{"formula": "niobium disulfide", "case": "atomically thin sheet, +1.5% biaxial strain in its plane", "xc": "DFT-PBE", "density of states within about 0.2 eV of the Fermi level [states/eV per atom]": 0.936, "energy relative to the unstrained cell [meV/atom]": 7.105, "mean in-plane stress, positive in tension [N/m]": 2.089}
{"formula": "LiC", "sg": "Immm", "case": "-1.5% biaxial strain in the (100) plane", "xc": "PBE0@PBE", "theoretical smallest direct gap [eV]": 5.442}
{"formula": "lead iodide", "case": "atomically thin sheet", "xc": "DFT-PBE", "ionization potential [eV]": 6.45}
{"formula": "perovskite SrTaNO2", "sg": "I4/mcm, tetragonal", "xc": "DFT-PBEsol", "lattice constant a [Å]": 5.595, "lattice constant c [Å]": 8.201, "density [g/cm³]": 8.140, "mean distance to the nearest neighbour [Å]": 2.138, "shortest distance from O to its first shell of neighbours [Å]": 2.019, "longest distance from O to its first shell of neighbours [Å]": 2.019, "observed": "a = 5.702, c = 8.054 Å (tetragonal perovskite)"}
{"formula": "HgTe", "sg": "P3221", "xc": "MACE-MPA-0+D3(BJ) (machine-learned potential)", "volume [Å³ per atom]": 30.8, "observed": "HgTe (F-43m): volume 33.50 Å³/atom (diffraction)"}
{"formula": "trigonal FeCoNi", "sg": "P3m1, trigonal", "xc": "EAM (force field)", "remark": "without LO-TO splitting", "top optical phonon [cm⁻¹]": 266}
{"formula": "SrCaZrTiO6", "sg": "I-4", "case": "-1% uniaxial strain along [100]", "xc": "rigid-ion Morse (force field)", "volume [Å³ per atom]": 12.6}
{"formula": "alpha-silicon nitride", "case": "-1% biaxial strain in the (0001) plane", "xc": "DFT-PBEsol", "hole mass (harmonic mean over directions) [m_e]": 1.436}
{"formula": "monoclinic ordered Hf0.25Zr0.25Ti0.5O2", "sg": "Cm, monoclinic", "xc": "DFT (r2SCAN)", "shortest distance from Hf to its first shell of neighbours [Å]": 1.939, "longest distance from Hf to its first shell of neighbours [Å]": 2.242}
{"formula": "orthorhombic ordered Hf0.5Ti0.5GeSi", "sg": "F222, orthorhombic", "case": "-2.4% biaxial strain in the (001) plane", "xc": "PET-OMAD-S (machine-learned potential)", "energy relative to the unstrained cell [meV/atom]": 15.59, "mean in-plane stress, positive in tension [GPa]": -6.981}
{"formula": "In2B3N5", "sg": "Fmm2", "case": "at 1 GPa", "xc": "rev-vdW-DF2", "lattice constant a [Å]": 6.172, "lattice constant b [Å]": 14.24, "lattice constant c [Å]": 5.131, "density [g/cm³]": 4.890, "mean distance to the nearest neighbour [Å]": 1.573, "shortest distance from In to its first shell of neighbours [Å]": 1.978}
{"formula": "antiperovskite Ca3SnO", "sg": "Pm-3m, cubic", "case": "+0.75% biaxial strain in the (001) plane", "xc": "DFT-PBEsol", "energy relative to the unstrained cell [meV/atom]": 0.929, "mean in-plane stress, positive in tension [GPa]": 0.932}
{"formula": "monoclinic ordered AlP0.75As0.25", "sg": "Pm, monoclinic", "case": "+0.75% biaxial strain in the (100) plane", "xc": "GFN1-xTB (tight binding)", "volume [Å³ per atom]": 21.7}
{"formula": "tetragonal KCuVN2", "sg": "P-4m2, tetragonal", "case": "-1.5% biaxial strain in the (001) plane", "xc": "SevenNet-0 (machine-learned potential)", "volume [Å³ per atom]": 14.9}
{"formula": "monoclinic ordered SnS0.6Se1.4", "sg": "Cm, monoclinic", "case": "+6.75% shear strain between [010] and [100]", "xc": "MACE-MPA-0+D3(BJ) (machine-learned potential)", "energy relative to the unstrained cell [meV/atom]": 8.680, "shear stress [GPa]": 1.689}
{"formula": "orthorhombic SnSeS", "sg": "Imma, orthorhombic", "xc": "DFT-PBEsol", "lattice constant a [Å]": 7.394, "lattice constant b [Å]": 7.633, "lattice constant c [Å]": 10.53, "density [g/cm³]": 5.133, "mean distance to the nearest neighbour [Å]": 2.624}
{"formula": "hexagonal CsSr2AsCl2", "sg": "P-6m2, hexagonal", "case": "+1.5% shear strain between [0001] and [1-100]", "xc": "DFT-PBEsol", "mean distance to the nearest neighbour [Å]": 3.157, "shortest distance from Cs to its first shell of neighbours [Å]": 3.366, "longest distance from Cs to its first shell of neighbours [Å]": 3.419}
{"formula": "InScPI", "sg": "P4mm", "case": "at 1.5 GPa", "xc": "optB88-vdW", "volume [Å³ per atom]": 28.9}
{"formula": "monoclinic InGaO3", "sg": "Cm, monoclinic", "case": "+0.8% uniaxial strain along [001]", "xc": "DFT-PBE", "mean electron mass [electron masses]": 0.19}
{"formula": "rhombohedral Bi2MnFeO6", "sg": "R3, rhombohedral", "case": "+3% biaxial strain in the (0001) plane", "xc": "LAK", "density of states within about 0.2 eV of the Fermi level [states/eV per atom]": 0.376, "spin polarisation near the Fermi level [%]": -24.90, "largest spin moment on one atom [μB]": 3.735}
{"formula": "orthorhombic Cd3PAs", "sg": "Cmme, orthorhombic", "xc": "PET-OMAD-S (machine-learned potential)", "lowest optical phonon at the zone centre (negative if imaginary) [cm⁻¹]": -57.86}
{"formula": "CdHgMg2Se4", "sg": "Pmm2", "case": "+3% shear strain between [010] and [100]", "xc": "RPBE", "theoretical smallest direct gap [eV]": 0.942}
{"formula": "ordered As2Se1.5S1.5", "case": "atomically thin sheet, +1% uniaxial strain along a shortest lattice vector", "xc": "DFT-PBE", "mean electron mass [electron masses]": 0.91}
{"formula": "Lu2TaNbO8", "sg": "P2", "case": "+2.4% biaxial strain in the (010) plane, other dimensions held", "xc": "DFT-PBE", "mean distance to the nearest neighbour [Å]": 1.998, "shortest distance from Nb to its first shell of neighbours [Å]": 1.880, "longest distance from Nb to its first shell of neighbours [Å]": 2.020}
{"formula": "cubic ordered Ga0.25Al0.75N", "sg": "P-43m, cubic", "case": "-2% biaxial strain in the (001) plane", "xc": "WC", "energy relative to the unstrained cell [meV/atom]": 7.830, "mean in-plane stress, positive in tension [GPa]": -5.840}
{"formula": "orthorhombic ordered Sn0.5Ge0.5O2", "sg": "Cmmm, orthorhombic", "case": "+3% biaxial strain in the (001) plane", "xc": "rigid-ion Morse (force field)", "energy relative to the unstrained cell [meV/atom]": 26.26, "mean in-plane stress, positive in tension [GPa]": 12.45}
{"formula": "wurtzite boron nitride", "xc": "DFT (r2SCAN)", "remark": "without LO-TO splitting", "top optical phonon [cm⁻¹]": 1145, "observed": "BN (hexagonal, AA' stacking, P63/mmc): highest zone-centre phonon 1366 cm⁻¹ (Raman spectroscopy)"}
{"formula": "monoclinic aluminum chloride", "sg": "C2/m, monoclinic", "case": "+1% uniaxial strain along [010], other dimensions held", "xc": "r²SCAN+D3(BJ)", "theoretical band gap [eV]": 5.79}
{"formula": "tetragonal Al3PAs2", "sg": "I-4m2, tetragonal", "xc": "DFT (r2SCAN)", "remark": "doubtful", "mean electron mass [electron masses]": 0.32}
{"formula": "cubic strontium molybdate(IV)", "sg": "Pm-3m, cubic", "xc": "DFT-PBEsol", "energy of formation [eV per atom]": -2.54, "observed": "formation enthalpy -306 kcal/mol (298 K)"}
{"formula": "orthorhombic ordered Hf0.5Ti0.5O2", "sg": "Pmmm, orthorhombic", "xc": "DFT-PBEsol", "hole mass (harmonic mean over directions) [m_e]": 2.193}
{"formula": "HfZrN2", "sg": "P4/mmm", "case": "+1% uniaxial strain along [100]", "xc": "DFT (r2SCAN)", "density of states within about 0.2 eV of the Fermi level [states/eV per atom]": 0.304, "mean Fermi velocity [10⁵ m/s]": 10.26, "energy relative to the unstrained cell [meV/atom]": 1.317, "uniaxial stress, positive in tension [GPa]": 3.541}